Zn$_{5}$Pb$_{3}$S$_{6}$Te$_{2}$ in P3m1, #156 / r2SCAN+rVV10+SOC / volume 26.3 Å³/atom
Ta$_{5}$ZrC$_{4}$ in P3m1, #156 / PET-OMAD-S (machine-learned potential) / ΔH$_{f}$ -0.49 eV/atom
Fe$_{6}$Si in R-3m, #166, at 5 GPa / GGA-PBEsol / volume 10.5 Å³/atom
B$_{6}$As$_{5}$Sb in Pm, #6, -3% biaxial strain in the (100) plane / r2SCAN meta-GGA / computed bandgap energy 0.68 eV
Sn8GePb7 in P-4 / r2SCAN meta-GGA / lattice constant a 6.682 Å / lattice parameter c 13.38 Å / mass density 6.870 g/cm^3 / average nearest-neighbor distance 2.849 Å / minimum first-shell distance around Pb 2.784 Å / distance from lead to the furthest atom in its first coordination sphere 2.982 Å
Hf3Ta2RuN6 in P3m1 / SevenNet-l3i5 (machine-learned potential) (remark: without LO-TO splitting) / highest Γ-point phonon frequency 737 cm⁻¹
RuO2 in P42/mnm / r2SCAN meta-GGA / volume 10.4 Å³/atom [experiment: volume = 10.45 Å³/atom (diffraction)]
ZnAgGd$_{2}$ in P4/mmm, #123, +2% biaxial strain in the (001) plane / r2SCAN meta-GGA / net spin moment 3.76 μB per atom
NiMn$_{5}$ in P-62m, #189 / SevenNet-l3i5 (machine-learned potential) / wavenumber of the lowest-lying optical phonon at the Brillouin zone centre (negative if imaginary) 153.9 cm⁻¹
ZnCd$_{4}$Se$_{3}$STe in C2, #5, Imm2 order with 40% unlike pairs / Stillinger-Weber (force field) / volume 27.1 Å³/atom
titanium digermanide (TiGe$_{2}$) in I4/mmm, #139, on the lattice of MoGe2 / GGA-PBEsol / elastic constant C$_{44}$ 114.0 GPa
CH$_{6}$F$_{6}$N$_{3}$As in R-3m, #166 / GGA-PBEsol / computed bandgap energy 3.30 eV
AlNiCl$_{6}$ in C2/m, #12 / r2SCAN+rVV10 / mean distance d$_{avg}$ of the 6 nearest atoms from the Ni site 2.294 Å
Mo$_{2}$TiS$_{2}$Se$_{4}$ in P3m1, #156, -2% uniaxial strain along [1-100] / rev-vdW-DF2 / volume 20.2 Å³/atom
InK$_{3}$H$_{2}$F$_{4}$ in C2/m, #12 / vdW-DF-C09 (remark: doubtful: it includes the strain energy of another functional's geometry) / ΔH$_{f}$ -2.10 eV/atom
ordered Hg$_{0.6}$Zn$_{0.4}$Te in Cm, #8 / r2SCAN meta-GGA (remark: doubtful: it includes the strain energy of another functional's geometry) / ΔH$_{f}$ -0.33 eV/atom
Zn$_{3}$Be$_{2}$Se$_{5}$ in R3m, #160 / GGA-PBEsol / direction-averaged hole mass m$_{h}$ (harmonic mean) 0.325 m_0
CdGaZr$_{4}$C$_{2}$ in P-6m2, #187 / SevenNet-l3i5 (machine-learned potential) / G$_{VRH}$ 49.74 GPa / VRH Young's modulus 128.5 GPa / elastic constant C$_{11}$ 175.0 GPa / elastic constant C$_{12}$ 72.11 GPa / elastic constant C$_{13}$ 66.52 GPa / elastic constant C$_{33}$ 165.0 GPa
Bi$_{2}$PbS$_{4}$ in R-3m, #166 / AK13 / conduction-band effective mass 0.37 m_0
BaTiO3 in P21/m / B3LYP / computed direct band gap 5.744 eV [experiment: BaTiO3 (tetragonal, P4mm): smallest direct gap = 3.05 eV (single crystal, 298 K, from k^2 extrapolation, optical absorption edge)]
Ni2AuAgPb4 in P2/m / GGA-PBEsol / bulk elastic modulus 81 GPa
rhombohedral β-CuCNS / r2SCAN meta-GGA / computed direct band gap 2.834 eV [experiment: CuCNS (rhombohedral beta-CuCNS, R3m): smallest direct gap = 3.84 eV (film, UV-vis absorption)]
SnMnMg in P4/nmm, #129, spins alternating (110) planes / GGA-PBEsol / volume 19.4 Å³/atom
A-lanthanum oxide, +2% uniaxial strain along [11-20] / GGA-PBEsol / static relative permittivity 26.8 [experiment: unstrained La2O3 (P-3m1): static permittivity = 30 (approximate)]